Computed values

| Formula | Symmetry | Functional | Volume [Å³/atom] | measured |
|---|---|---|---|---|
| tetragonal ordered Sc₀.₈In₀.₂N | I4/mmm, tetragonal | DFT (PBE) | 12 | - |
| cubic Au₃Cu | Pm-3m, cubic | EAM (force field) | 15 | volume = 15.58 Å³/atom (diffraction) |
| monoclinic ordered InTe₀.₅Se₀.₂₅S₀.₂₅ | Cm, monoclinic | rev-vdW-DF2 | 32 | - |
| In3As2Sb | P3m1 | DFT (PBEsol) | 30 | - |
| Hf2Zr3C2N3 | Immm | DFT (PBEsol) | 12 | - |
| Si | - | revTPSS | 20 | volume = 20.02 Å³/atom (300 K, diffraction) |
| cubic ordered Cd₀.₇₅Zn₀.₂₅Te | P-43m, cubic | DFT (PBE) | 34 | - |
| orthorhombic ordered Sc₀.₇₅In₀.₂₅N | Pmmm, orthorhombic | DFT (r2SCAN) | 12 | - |
| rhombohedral GeSb₂Te₄ | R-3m, rhombohedral | DFT (r2SCAN) | 30 | - |
| rhombohedral ordered ZnS₀.₂Se₀.₄Te₀.₄ | R3m, rhombohedral | Stillinger-Weber (force field) | 25 | - |
| hexagonal ordered Ta₀.₅Nb₀.₅N | P-6m2, hexagonal | DFT (PBE) | 11 | - |
| tetragonal ordered AlSb₀.₅As₀.₅ | P-4m2, tetragonal | DFT (PBEsol) | 26 | - |
| α-V₂O₅ | - | DFT (r2SCAN) | 13 | volume = 12.91 Å³/atom (diffraction) |
| wurtzite InP | - | DFT (r2SCAN) | 26 | InP (F-43m): volume = 25.03 Å³/atom (diffraction) |
| trigonal Cd₆Se₂STe₃ | P31m, trigonal | PET-OMat-S (machine-learned potential) | 32 | - |
| tetragonal Th₂Ag | I4/mcm, tetragonal | DFT (r2SCAN) | 28 | volume = 28.06 Å³/atom (diffraction) |
| NbSb5O6 | I4/mmm | DFT (PBE) | 18 | - |
| orthorhombic ordered TaW₁.₅Mo₀.₅ | Cmm2, orthorhombic | DFT (PBEsol) | 16 | - |
| BaCaTiRuO6 | Pmmm | DFT (r2SCAN) | 12 | - |
| hexagonal Mn₃Pt | P6₃/mmc, hexagonal | DFT (r2SCAN) | 12 | Mn3Pt (Pm-3m): volume = 14.08 Å³/atom (diffraction) |
| orthorhombic MgSn₃O₄ | Pmm2, orthorhombic | rev-vdW-DF2 | 18 | - |
| trigonal Sc₃In₂GaN₆ | P3m1, trigonal | DFT (PBE) | 15 | - |
| monoclinic ordered InAs₀.₅P₀.₅ | Cm, monoclinic | DFT (PBE) | 28 | - |
| GaP | - | PBE+D3(BJ) | 21 | volume = 20.24 Å³/atom (diffraction) |
| cubic AlN | F-43m, cubic | DFT (PBE) | 11 | AlN (P63mc): volume = 10.43 Å³/atom (diffraction) |
| orthorhombic TiSi | Cmmm, orthorhombic | DFT (PBEsol) | 14 | - |
| rhombohedral ordered LiTa₀.₇₅Nb₀.₂₅O₃ | R3, rhombohedral | DFT (r2SCAN) | 11 | - |
| cubic ordered BeTe₀.₂₅Se₀.₇₅ | P-43m, cubic | DFT (PBEsol) | 18 | - |
| tetragonal MoB | I4₁/amd, tetragonal | SevenNet-0 (machine-learned potential) | 10 | volume = 10.23 Å³/atom (diffraction) |
| monoclinic ordered Hg₀.₇₅Mg₀.₂₅S₀.₇₅Se₀.₂₅ | Pm, monoclinic | DFT (PBEsol) | 26 | - |
| tetragonal WSi₂ | - | DFT (PBEsol) | 13 | volume = 13.48 Å³/atom (diffraction) |
| rhombohedral ordered Cd₀.₅Zn₀.₅Se₀.₅Te₀.₅ | R3m, rhombohedral | Stillinger-Weber (force field) | 28 | - |